formula, space group, case, method, remark, volume [A^3/atom], experiment
zinc(II) oxide, "P42/mnm, No. 136", -, PET-MAD-S 1.6+D3(BJ) (machine-learned potential), -, 12.2, "ZnO (P63mc): volume 11.90 Å³/atom (293 K, diffraction)"
ordered Hf0.5Zr0.5O2, "P-4m2, No. 115", -0.8% biaxial strain in the (001) plane, DFT-r2SCAN, -, 11.0, -
GeBi2Te4, R-3m, -, GFN1-xTB (tight binding), doubtful: it relaxed to a cell whose proportions differ from the given one's by over 8%, 27.2, volume 29.61 Å³/atom (diffraction)
NaGaF4, "I-4m2, No. 119", -, PET-MAD-S 1.6 (machine-learned potential), -, 12.8, -
ZrMoO4, "P21, No. 4", +3% uniaxial strain along [001], DFT-PBEsol, -, 11.0, -
YSc2InN4, "I-4m2, No. 119", -1.6% uniaxial strain along [110], PET-OMat-S (machine-learned potential), -, 12.7, -
ordered Ga0.75Al0.25N, "P-43m, No. 215", -, PET-OMat-S (machine-learned potential), -, 11.5, -
K3Br2I, "I4/mmm, No. 139", -, MACE-MPA-0 (machine-learned potential), -, 40.9, -
Hf2ZrSe6, "P-3m1, No. 164", +2.4% biaxial strain in the (0001) plane, PET-OMat-S+D3(BJ) (machine-learned potential), -, 25.2, -
PbTiO2S, "P4/mmm, No. 123", -, DFT-r2SCAN, -, 15.3, -
ZrSi4C3Ge2, "R3m, No. 160", at 9 GPa, DFT-PBEsol, "doubtful: the cells may differ in a second way, such as a distortion that only some of them made, so their differences needn't come from the stated change", 13.1, -
AuAgZn6, "R-3m, No. 166", at 5 GPa, PET-OMat-S (machine-learned potential), -, 14.8, -
zinc blende boron monophosphide, -, -1.5% biaxial strain in the (001) plane, DFT-PBEsol, -, 11.3, unstrained BP (F-43m): volume 11.68 Å³/atom (diffraction)
ordered Zn0.5Mg0.5, "P4/mmm, No. 123", -, DFT-PBE, -, 18.0, -
HfZr2TiSi4, Pm, +2% biaxial strain in the (001) plane, vdW-DF2, -, 18.3, -
ordered GeS0.75Se0.25, "R-3m, No. 166", -, DFT-PBEsol, -, 19.6, -